At the PBEsol level, the (1 1 0) facet of CsCl-type FeAl (8.1 Å thick film) shows a theoretical band gap Eg of 0.00 eV. In the lab, bulk FeAl (Pm-3m) shows a band gap of 0 eV (metallic, no gap). According to MACE-MPA-0 (machine-learned potential), the (010) surface of SnMgO2 in P21/m (7.0 Å film) has a specific surface energy of 0.64 J m⁻². According to PBEsol, the (0 1 0) facet of LuSc2N3 in Immm, orthorhombic (9.2 Å thick film) (remark: doubtful: it includes the strain energy of another functional's geometry) has a specific surface energy of 1.34 J m⁻². At the PBE level, the (1 0 0) facet of Rb2SnO2 in P2_12_12_1, orthorhombic (8.8 Å thick film) shows an electron affinity χ of 0.84 eV. At the r2SCAN+D3(BJ) level, a substitutional sulfur impurity at the selenium site (SSe) (site 4 of 4) in NbWMo2Se8 in P-6m2, hexagonal (1 out of 24) shows a substitution energy E_sub of -0.48 eV. According to PBEsol, YNbN2S in P-6m2, hexagonal has a single-crystal elastic constant C44 of 77.27 GPa. According to r2SCAN, Ca4SeS3O12 in Pm, monoclinic (remark: doubtful: it includes the strain energy of another functional's geometry) has a formation energy from the elements of -2.25 eV atom⁻¹. At the PBEsol level, the (11-20) facet of Li2Ag2Cl3Br in R3m, rhombohedral (7.6 Å thick film) shows a nearest-neighbor distance averaged over all atoms of 2.428 Å, a distance between the top and bottom atomic planes of the slab of 6.590 Å and a smallest interatomic separation of 2.284 Å. At the PBEsol level, a substitutional mercury impurity at the thallium site (HgTl) in ScTlS2 in P6_3/mmc, hexagonal (1 out of 8) shows a substitution energy E_sub of 1.16 eV. At the rev-vdW-DF2 level, a 2D sheet of Ge2C3 in R3m, rhombohedral (layer number N = 1) shows a density of electronic states g(E) within roughly 0.2 eV on either side of the Fermi level of 0.124 states/eV per atom. According to optB86b-vdW, the (110) surface of rock-salt InN in Fm-3m (9.8 Å film) (remark: doubtful: it includes the strain energy of another functional's geometry) has a specific surface energy of 1.74 J m⁻². At the PBEsol level, a 2D sheet of Bi4Sb2S9 shows a nearest-neighbor distance averaged over all atoms of 2.710 Å, a geometric thickness (center to center of the outermost atoms) of 6.610 Å, a unit cell dimension a of 3.941 Å, a unit cell dimension b of 20.53 Å and a S–neighbour distance averaged over the 3 closest atoms of 2.769 Å.